Calculated properties

Compound & Symmetry & System & Functional & Remark & Result & lab value \\
\hline
Cd$_7$Ge & P4/mmm, #123 & - & DFT-PBEsol & - & density of states within about 0.2 eV of the Fermi energy 0.389 states/eV per atom & - \\
CoGa$_3$ & P4$_2$/mnm, #136 & -1% uniaxial strain along [001] & DFT-PBEsol & - & volume 15.0 Å³/atom & unstrained CoGa3 (P42/mnm): volume 15.64 Å³/atom (diffraction) \\
CuTe & - & sheet, +4.5% biaxial strain in its plane & DFT-PBEsol & without LO-TO splitting & highest-frequency Γ mode without LO–TO splitting 187 cm-1 & - \\
NaAgBrI & R3m, #160 & - & PBE+D3(BJ) & - & hole effective mass m$_h$* harmonically averaged over directions 0.853 mₑ & - \\
RuVO$_4$ & P2$_1$/c, #14 & +1% biaxial strain in the (001) plane & DFT-PBEsol & - & density of states within about 0.4 eV of the Fermi energy 0.865 states/eV per atom; strain energy 2.477 meV per atom; average of the two in-plane principal stresses (tension taken as positive) 4.741 GPa & - \\
ordered Ga$_{1.5}$Al$_{0.5}$O$_3$ & Cm, #8 & +2% uniaxial strain along [010] & GFN1-xTB (tight binding) & - & volume 11.2 Å³/atom & - \\
Hf$_2$Mo$_2$C$_3$N & R3m, #160 & - & DFT-PBE & - & density of states within about 0.2 eV of the Fermi energy 0.335 states/eV per atom & - \\
C (carbon) & - & 2D form, +2% biaxial strain in its plane & revTPSS & - & strain energy 25.62 meV per atom; average in-plane stress σ$_{2D}$ (+ tensile, − compressive) 7.577 N/m & - \\